DFT results

Al$_3$P$_2$As (P1, No. 1), Ge substituting for As (Ge$_{As}$) (site 1 of 2), 1 in 4
functional: PBE+D3(BJ)
remark: doubtful: it includes the strain energy of another functional's geometry
energy of substitution: 1.9 eV

Ru (ruthenium metal) (Cmcm, No. 63)
functional: PBE
average volume per atom: 14 Å³ per atom
measured: Ru (P63/mmc): volume 13.55 Å³/atom (diffraction)